Computed values

We ran r²SCAN+rVV10 on Sc₂Zr₂FeRuCo₂ (I4mm) and found that its theoretical band gap is 0.00 eV.
When chalcopyrite copper indium telluride (applied [110]–[001] shear of +1.8%) is calculated with WC, the theoretical band gap is 0.00 eV. Measurements on unstrained CuInTe2 (I-42d) find a band gap of 0.95 eV.
We ran rVV10 on Bi₂Se₂IBr (Pm) and found that its theoretical band gap is 1.02 eV.
When Sc2C (R-3m) is calculated with HSE06 (remark: doubtful), the theoretical band gap is 0.21 eV.
We ran r2SCAN on NaAg3ZrSe4 (P-43m) and found that its theoretical band gap is 1.58 eV.
We ran HSE06 on CdZn₄Se₄Te (Imm2) and found that its theoretical band gap is 1.59 eV.
When B2NP (P-4m2) (+1.6% biaxial strain in the (001) plane) is calculated with PBEsol, the theoretical band gap is 0.29 eV.
We ran HSE12s on PdAuZn (I4mm) (biaxially strained by +2.25% in the (001) plane, cell otherwise fixed) (remark: doubtful: it relaxed to a cell whose proportions differ from the given one's by over 8%) and found that its theoretical band gap is 0.00 eV.
We ran HSE12s on In₃AlP₂N₂ (Pmm2) and found that its theoretical band gap is 0.41 eV.
When MgSn2 (C2/m) (on the lattice of InSn2) is calculated with HSE06, the theoretical band gap is 0.00 eV.
When LiH (lithium hydride) (R3m) ((0001) biaxial strain, ε = -1.5%) is calculated with TPSSh, the theoretical band gap is 4.31 eV.
When BaPt₄Zn (F4̄3m) is calculated with HSE06, the theoretical band gap is 0.00 eV.